Simulation summary

CaPbZrTiO6 (Pm, no. 6), +2% biaxial strain in the (010) plane by DFT-PBEsol => first-shell Ti bond distance (max.) 2.040 Å, strain along the (010) plane normal -1.544 %
Ge2SSe (Pmc21) by GW (G0W0@PBE) => computed bandgap 1.20 eV [measured: Ge2SSe (alloy, Pnma): band gap = 1.38 eV (polarised absorption and photoreflectance)]
Mn4O3S3 (R32), -1.5% biaxial strain in the (0001) plane by DFT-PBE => maximum spin magnetic moment on a single atom 3.754 μ_B, total energy per atom referenced to zero strain 2.857 meV per atom, mean in-plane normal stress in the tension-positive convention -2.197 GPa
Na12Au2CuAgO8 (Amm2, no. 38), -2% biaxial strain in the (001) plane by HSEsol => computed bandgap 2.99 eV
tungsten diselenide (WSe2), 2D sheet by DFT-HSE06 => ionization potential 5.46 eV
ordered Ta0.5Nb0.5C (R-3m, no. 166) by r2SCAN+D3(BJ) => mean density of states in a window of roughly ±0.2 eV centred on E_F 0.324 states/eV per atom, Fermi-surface average of v_F 7.756 10⁵ m/s
CoAg3 (Cmmm, no. 65) by revPBE => mean density of states in a window of roughly ±0.2 eV centred on E_F 0.708 states/eV per atom, Fermi-surface average of v_F 4.519 10⁵ m/s, spin polarization P close to the Fermi level -58.66 %, maximum spin magnetic moment on a single atom 1.837 μ_B
HfSnS4 (P-3m1, no. 164), at 1 GPa by GW (G0W0@LDA) => computed minimum vertical band gap 2.481 eV
PbGe2WO8 (Cmm2, no. 35) by TPSS (remark: doubtful: it includes the strain energy of another functional's geometry) => E_form -1.50 eV/atom
BaAg2Se2 (I4/mmm), -2% biaxial strain in the (001) plane by SevenNet-0 (machine-learned potential) => average volume per atom 24.9 Å3/atom
TaTiCo6Al4 (Pmm2, no. 25), -1.5% biaxial strain in the (001) plane, other dimensions held by DFT-PBE => net magnetic moment μ 0.25 Bohr magnetons per atom
cubic tantalum carbide by PW91 => average volume per atom 11.2 Å3/atom [measured: volume = 11.04 Å³/atom (diffraction)]
TiTa4VC4 (C2/m, no. 12), -1% biaxial strain in the (001) plane by DFT-PBEsol => lattice parameter a 14.45 Å, b 3.053 Å, unit-cell edge length c 5.370 Å, ρ 12.29 g cm⁻³, mean distance to the closest neighbouring atom 2.130 Å, d_min(Ti–first shell) 2.153 Å
InAlN2 (R-3m) by DFT-PBE => static ε_r 32.5
Fe5Co3 (Im-3m, no. 229) by WC => mean density of states in a window of roughly ±0.2 eV centred on E_F 0.514 states/eV per atom, spin polarization P close to the Fermi level -30.73 %, maximum spin magnetic moment on a single atom 2.638 μ_B
AuScCl4 (C2/m, no. 12) by PET-MAD-S 1.6+D3(BJ) (machine-learned potential) (remark: without LO-TO splitting) => maximum zone-center phonon frequency (no LO-TO splitting) 322 cm⁻¹
LaYAl2O6 (P4/mmm) by DFT-PBEsol => E_form -3.32 eV/atom
ordered Ru2Ge0.5Si0.5 (P-6m2, no. 187) by DFT-PBEsol => lattice parameter a 4.204 Å, unit-cell edge length c 5.247 Å, ρ 10.45 g cm⁻³, mean distance to the closest neighbouring atom 2.479 Å, d_min(Ge–first shell) 2.427 Å, first-shell Ge bond distance (max.) 2.768 Å
Ca2Hf2SiCl5 (Immm, no. 71) by DFT-PBEsol (remark: doubtful) => mean density of states in a window of roughly ±0.2 eV centred on E_F 0.219 states/eV per atom
HfNb3CN3 (Amm2, no. 38) by DFT-PBE (remark: doubtful: it includes the strain energy of another functional's geometry) => E_form -1.12 eV/atom
ordered In0.25Ga0.25Al0.5N (Pm, no. 6), +1.5% biaxial strain in the (010) plane by DFT-PBEsol => first-shell N bond distance (max.) 2.174 Å, strain along the (010) plane normal -0.959 %
indium bismuthide (InBi) (P4/nmm, no. 129), +2.4% uniaxial strain along [001], other dimensions held by r2SCAN+D3(BJ) (remark: doubtful) => Fermi-surface average of v_F 6.732 10⁵ m/s
TaRe2 (I4/mmm, no. 139) by DFT-PBE => lowest optical-branch frequency at the BZ center (negative for an imaginary mode) 122.6 cm⁻¹
KLi2AuO2 (I4mm, no. 107) by GW (G0W0@PBEsol) => computed minimum vertical band gap 4.983 eV
LiBiO2 (P4mm, no. 99) by rev-vdW-DF2 => average volume per atom 14.1 Å3/atom [measured: LiBiO2 (Ibam): volume = 14.51 Å³/atom (diffraction)]
LiGaSiO4 (C2/m, no. 12), at 8 GPa by DFT-PBEsol => hole conductivity effective mass (directional harmonic mean) 1.550 m0
lanthanum copper oxysulfide (LaCuOS) (P4/nmm, no. 129), +1% biaxial strain in the (110) plane by DFT-PBE => average volume per atom 17.3 Å3/atom [measured: unstrained LaCuOS (P4/nmm): volume = 17.00 Å³/atom (diffraction)]
ordered NaCl0.6I0.4 (C2/m, no. 12), -0.5% biaxial strain in the (001) plane by DFT-PBE (remark: doubtful) => hole conductivity effective mass (directional harmonic mean) 1.111 m0
Ag3Ga3Se5Te (Cm) by PBE+D3(BJ) => E_form -0.24 eV/atom
NaAgLu2O4 (I-4m2, no. 119) by MACE-MPA-0 (machine-learned potential) => E_form -2.68 eV/atom
WSSe, 2D sheet, -1.5% biaxial strain in its plane by DFT-PBEsol (remark: doubtful) => CBM depth below vacuum 4.03 eV
barium titanate (BaTiO3) (Amm2, no. 38), +3% biaxial strain in the (001) plane by PBE0 => computed minimum vertical band gap 4.614 eV [measured: unstrained BaTiO3 (tetragonal, P4mm): smallest direct gap = 3.05 eV (single crystal, 298 K, from k^2 extrapolation, optical absorption edge)]